Task: estimate the r2SCAN result for TaTiSi<sub>2</sub> [Pmc2<sub>1</sub>, no. 26] (remark: doubtful: it includes the strain energy of another functional's geometry).
Answer: formation energy -0.64 eV/atom

Q: What does PBE give for ordered Mg<sub>0.5</sub>Zn<sub>0.5</sub>Se [P6<sub>3</sub>mc, no. 186] (+3.6% isotropic strain within the (0001) plane)?
A: The energy relative to the unstrained cell is 17.46 meV/atom and the mean in-plane stress, positive in tension is 2.996 GPa.

Task: estimate the BLYP result for ordered Sc<sub>0.8</sub>In<sub>0.2</sub>N [R-3m, no. 166] (-1.6% isotropic strain within the (0001) plane).
Answer: energy relative to the unstrained cell 8.755 meV/atom and mean in-plane stress, positive in tension -7.316 GPa

Task: estimate the PBEsol result for ordered In<sub>0.5</sub>Al<sub>0.5</sub>N [P3m1, no. 156] (uniaxial strain ε = +1.5% along [0001]).
Answer: computed band gap 0.54 eV
As measured, In0.5Al0.5N (alloy, wurtzite, P63mc) has an optical gap of 2.56 eV (film, sputtered on sapphire, degenerate n-type 10^20-10^21 cm-3, Burstein-Moss shifted).

Q: What does r2SCAN give for Ca<sub>2</sub>TiSnO<sub>6</sub> [P4mm, no. 99] (remark: doubtful)?
A: The hole mass (harmonic mean over directions) is 1.592 m_e.

Task: estimate the PBE result for CsCl-type ScAl.
Answer: density of states within about 0.2 eV of the Fermi level 0.404 states/eV per atom and mean Fermi velocity 4.513 10⁵ m/s

Q: What does revPBE+D3(BJ) give for Rb2PbSnIBr5 [Pmmm]?
A: The computed smallest direct gap is 0.808 eV.

Task: estimate the PET-MAD-S 1.6+D3(BJ) (machine-learned potential) result for Li2TiWF12 [R-3m] (remark: without LO-TO splitting).
Answer: highest zone-center phonon frequency 767 cm-1

Task: estimate the PBEsol result for NbGe2 [I4/mmm] (remark: doubtful: differences from other cells or methods may come from unequal k-meshes, smearings or other settings; without LO-TO splitting).
Answer: highest zone-center phonon frequency 221 cm-1

Q: What does PBEsol give for ordered Cd<sub>0.25</sub>Zn<sub>0.75</sub>O [Cm, no. 8]?
A: The formation energy is -1.35 eV/atom.

Task: estimate the r2SCAN result for BeSnCTe [I2<sub>1</sub>2<sub>1</sub>2<sub>1</sub>, no. 24] (under 3 GPa).
Answer: longest distance from Te to its first shell of neighbours 2.733 Å and change in volume -3.509 %

Q: What does GW (G₀W₀@PBE) give for PbBr<sub>2</sub> [Cmce, no. 64] (+0.5% isotropic strain within the (001) plane)?
A: The computed smallest direct gap is 3.762 eV.
Measurements on unstrained PbBr2 (Pnma) find a band gap of 4.1 eV (8 K, two-photon excitation spectroscopy).